Calculated properties

[PBEsol] SrCaY2Au4Zn4 (C2/m), -2.4% biaxial strain in the (001) plane: lowest optical phonon at the zone centre (negative if imaginary) = 43.50 cm⁻¹
[LDA] Rh5Mo (P-62m): energy of formation = -0.2 eV/atom
[PBEsol] In2BaP2 (P63/mmc): lowest optical phonon at the zone centre (negative if imaginary) = 32.15 cm⁻¹, mean lattice thermal conductivity at 300 K = 6.640 W/(m K), lattice thermal conductivity across the c axis at 300 K = 7.770 W/(m K), lattice thermal conductivity along the c axis at 300 K = 4.380 W/(m K), mean lattice thermal conductivity at 300 K with a single isotope of each element = 6.681 W/(m K)
[PBEsol] CdZn3O4 (P-4m2): lowest optical phonon at the zone centre (negative if imaginary) = 63.23 cm⁻¹
[PET-MAD-S 1.6 (machine-learned potential)] Heusler VGaFe2 (remark: without LO-TO splitting): top optical phonon = 311 cm-1
[PBEsol] AlCu4Y (F-43m): density of states within about 0.2 eV of the Fermi level = 0.145 states/eV per atom, shear modulus (Hill average) = 51.50 GPa, Young's modulus (Hill average) = 135.7 GPa, elastic constant C11 = 173.6 GPa, elastic constant C12 = 99.13 GPa, elastic constant C44 = 64.01 GPa
[PBEsol] RhZr (Pnma): phonon-limited resistivity at 300 K = 32 μΩ cm
[r²SCAN] Mo4TaW (Cmmm): density of states within about 0.2 eV of the Fermi level = 0.454 states/eV per atom, Drude plasma energy (mean over directions) = 6.824 eV, resistivity times mean free path, ρλ (mean over directions) = 9.140 10⁻¹⁶ Ω m²
[LDA] Pb5HgTe6 (C2/m): volume = 32 Å³/atom
[r²SCANh] CdGa2S3Se (P1): volume = 24 Å³/atom
[PBEsol] PtNiF6 (R-3), (10-10)-plane biaxial strain: -1.5%: volume = 12 Å³/atom; vs measured: unstrained PtNiF6 (R-3): volume = 12.00 Å³/atom (diffraction)
[r²SCAN+D3(BJ)] LuAt3 (Cmcm): energy of formation = -1.5 eV/atom
[WC] Cu2ZrY (Fm-3m): density of states within about 0.2 eV of the Fermi level = 1.316 states/eV per atom, mean Fermi velocity = 2.615 10⁵ m/s, largest spin moment on one atom = 0.000 μB
[HSEsol] MgCdZnTe3 (R3m): mean electron mass = 0.14 m_e
[r²SCAN+SOC] ordered Zr2.5Ti0.5ZnIn2 (I4/mmm): volume = 20 Å³/atom
[LDA] AlPt3 (Pm-3m), (110)-plane biaxial strain: -0.8%: density of states within about 0.2 eV of the Fermi level = 0.640 states/eV per atom, mean Fermi velocity = 4.008 10⁵ m/s, energy relative to the unstrained cell = 2.486 meV/atom, mean in-plane stress, positive in tension = -3.637 GPa
[OFR2] Cu2AlBiO6 (R3) (remark: doubtful: it includes the strain energy of another functional's geometry): energy of formation = -1.2 eV/atom
[r²SCAN] ordered Hg0.5Zn0.5Se0.5S0.5 (Cc), ε_[010] = -1.2%, uniaxial: volume = 24 Å³/atom
[PBEsol] Cs2CaCd2S4 (C2/m): mean electron mass = 0.27 m_e
[r²SCAN] Ag2LaSi2 (I4/mmm): resistivity from phonons at 300 K (in the basal plane) = 14.51 μΩ cm, resistivity from phonons at 300 K (along c) = 15.06 μΩ cm, electron-phonon coupling constant λ = 0.242, electrons' mean free path at 300 K = 15.09 nm
[SCAN] SnAl2Se (I-42d): calculated band gap = 1.3 eV
[r²SCAN0] In2PSb (Pmc21): calculated smallest direct gap = 1.344 eV
[vdW-DF3-opt2] SrPdP (P63/mmc): energy of formation = -1.0 eV/atom
[PBEsol] ordered Cs1.5Rb0.5TlInTe2 (Pm): mean electronic relative permittivity = 7.442, long-wavelength refractive index (mean over directions) = 2.728